DFT results

compound, symmetry, system, theory, remark, volume [Å3/atom], lab value
Ge1 Sb2 Se2 Te2, R-3m, -1.5% biaxial strain parallel to (0001), PET-OMat-S (machine-learned potential), -, 27.0, -
rutile SnO2, -, -, PBE+D3(BJ), -, 12.4, volume 11.97 Å³/atom (diffraction)
Ta3Nb4N7, C2/m, -, PET-OMAD-S (machine-learned potential), -, 10.5, -
Al2 Bi3 O9 Ti1, P4/mmm, -, DFT-PBEsol, -, 11.2, -
S1 Se1 W1, P-3m1, +1% biaxial strain parallel to (0001), PBE+D3(BJ), -, 18.9, -
Cu3Au-type PtNi3, -, -, CHGNet 0.3.0 (machine-learned potential), -, 12.1, -
C1 Pb1 Sn1 V1, Pmm2, -, DFT (LDA), -, 20.6, -
Ga1 Mn1, Pm-3m, -, DFT-PBE, not the ground state, 14.2, -
D022 TiAl3, -, -1.6% strain applied along the [110] axis, EAM (force field), doubtful: it relaxed to a cell whose proportions differ from the given one's by over 8%, 17.0, -
ordered Sr0.5Ca0.5TiO3, P4mm, +2.4% biaxial strain parallel to (001), DFT-r2SCAN, doubtful, 12.1, -
B2 La4 N5, C2/m, -1.6% strain applied along the [100] axis, CHGNet 0.3.0 (machine-learned potential), -, 15.1, -
Al1 N6 Sc2 Y3, P3m1, -2% biaxial strain parallel to (0001), DFT-PBE, -, 12.2, -